DFT results

Formula	Symmetry	System	Functional	Remark	Result	observed
Hf2Si	I4/mcm	(110) surface	r²SCAN	-	surface energy 2.66 J/m²	-
NaInF4	I41/amd	-	r²SCAN	-	net magnetic moment μ 0.00 μB per atom	-
Hf2Ga2C	P-3m1	-	r²SCAN	-	D_calc 10.45 g/cm^3; energy above the convex hull of competing phases 70 meV/atom; cohesive energy 5.87 eV per atom; DOS at the Fermi level 0.21 per eV per atom	-
Tl2Cu2SiS4	Ibam	-	HSE06	-	theoretical Eg^dir 2.17 eV	-
RaUO4	R-3m	(10-11) surface	r²SCAN+rVV10	-	surface energy 0.78 J/m²	-
L12 ScAl3	-	-	r²SCAN	-	formation energy per atom -0.48 eV per atom	formation enthalpy -174 kJ/mol (L12 ordered cubic, 300 K)
ThIrSb	F-43m	-	r²SCAN+D4	-	net magnetic moment μ 0.00 μB per atom	-
CuBeGaCl6	Cc	-	DD-r²SCANH with spin-orbit coupling	-	DD-r2SCANH minimum direct gap minus fundamental gap 0.00 eV	-
BaMo4P4(110)	Cmmm	-	PBE	-	work function Φ 4.01 eV	-
LaNi2Be2	I4/mmm	(103) surface, no spin	r²SCAN	-	work function Φ 3.47 eV	-
ZrO2: monoclinic ZrO2 with 1 C and 2 Si added, and 2 Zr removed, structure 7b5706	-	-	r²SCAN	-	energy difference ΔE with respect to the starting configuration -0.80 eV	-
double perovskite Ba2CaTeO6	-	-	r²SCAN	-	formation energy per atom -2.63 eV per atom	-
Y2ZnO3S	P63mc	-	r²SCAN	-	theoretical band gap 3.99 eV	-
NpTe2	P4/nmm	-	r²SCAN	-	D_calc 8.91 g/cm^3; energy above the convex hull of competing phases -23 meV/atom; cohesive energy 4.22 eV per atom; DOS at the Fermi level 0.21 per eV per atom	-
In-doped Si (10^15.3 cm⁻³) grown at 1100 °C	-	-	VASP (PBEsol with hybrid band edges)	-	log10 p (cm^-3) 15.29; thermal ionisation energy of the acceptor 0.0977 eV; log10 of the compensating charge density in e/cm³ 12.22; chemical-potential supersaturation -0.539 eV	-
WS2 doped to 10^20.4 cm⁻³ with tantalum, grown at 600 °C in 10^−3.5 bar of hydrogen with the anion chemical potential a fraction 0.3 of the way from the anion-poor to the anion-rich limit, and subsequently annealed at 425 °C	-	-	VASP (PBEsol with hybrid band edges)	hydrogen from H2 or its compound with the anion, whichever gives it the lower chemical potential	log10 p (cm^-3) 19.49; chemical-potential supersaturation -0.0256 eV	-